Calculations on titanium tantalum niobium sulfide (TiTa₂NbS₈) (#10) with rVV10 yield a V/N of 19.9 Å³ per atom.
With DSH, we obtain for cadmium lead fluoride (CdPbF₆) (#148) a theoretical E_g of 5.51 eV.
Calculations on Lu₄AsTe₃ (#65) (at 0.5 GPa) with LDA yield a theoretical E_g of 0.00 eV.
With r2SCAN, we obtain for zirconium palladium silicide (ZrPdSi) (#189) a density of states N(E) averaged over approximately E_F ± 0.2 eV of 0.391 states/eV per atom, a G_Hill of 79.90 GPa, an E_VRH of 207.0 GPa, a total-energy difference E − E_Pnma of 49.68 meV/atom, a Poisson's ratio (Voigt–Reuss–Hill average) of 0.295 and a longitudinal wave velocity of the polycrystalline aggregate of 6.027 km s⁻¹.
Calculations on C₁₈H₁₄N₂S₄ (#14) (+1% biaxial strain in the (100) plane) with vdW-DF-C09 (remark: doubtful) yield a m_h* (harmonic average over directions) of 5.686 m_e.
Calculations on lutetium copper oxide (LuCuO₂) (#166) with MACE-MPA-0 (machine-learned potential) yield a V/N of 14.7 Å³ per atom.
With r2SCAN, we obtain for Nb₂GeO₆ (#15) a m_h* (harmonic average over directions) of 1.458 m_e.
With PBEsol, we obtain for copper mercury telluride (Cu₃HgTe₄) (#215) an E_f of 0.01 eV atom⁻¹.
Calculations on SnPo (#216) with r2SCAN yield an E_f of 0.13 eV atom⁻¹.
Calculations on Cu5Fe (Cmmm) with WC yield a total magnetic moment per atom of 0.46 μB/atom.
Calculations on the Ta-W-Nb compound TaW₆Nb (#123) with PBEsol yield a bulk modulus B_0 of 291 GPa.
With PBEsol, we obtain for niobium oxide (Nb₂O₅) (#12) a V/N of 17.5 Å³ per atom. In experiments on Nb2O5 (C2/c), the volume is 11.91 Å³/atom (diffraction).